Calculated properties

Formula; Space group; Functional; ΔEf [eV atom⁻¹]; experimental value
Ba₂AgF₈; Immm; r²SCAN; -2.74; -
TiGeF₆; Fm3̄m; r2SCAN+U; -3.01; -
La2Sb; I4/mmm; r2SCAN+rVV10; -1.09; formation enthalpy = -293.8 kJ/mol (300 K, direct-reaction isoperibol calorimetry)
AcCl3; P63/m; r2SCAN+rVV10; -2.96; -
Mo2C; P-3m1; r²SCAN; -0.07; Mo2C (β, hexagonal, P63/mmc): formation enthalpy = -46 kJ/mol (298 K)
pyrolusite (manganese dioxide); -; r2SCAN+U; -1.84; formation enthalpy = -520 kJ/mol (298 K, Kubaschewski thermochemical tables)
BaLa₂Sc₂O₇; P4₂/mnm; r²SCAN; -3.69; -
Y₂Si₄CN₆; P2₁/c; r²SCAN; -1.41; -
Li3UO4; I4/mmm; r2SCAN+U; -2.82; -
Ag₃FeV₂O₈; C2/c; r2SCAN+U; -1.58; -
Sr₂Cu₂ZnO₂S₂; I4/mmm; r²SCAN; -1.65; -
Ca₂CrTaO₆; C2/m; r2SCAN+U; -3.19; -
CsDyMo₂O₈; P2/c; r²SCAN; -2.66; -
Sr₄(CN₂)N₂; Pnma; r²SCAN; -0.84; -
Ag2HgGeO4; Fmm2; r²SCAN; -0.78; -
Tl₃BS₃; P2₁/m; r²SCAN; -0.52; -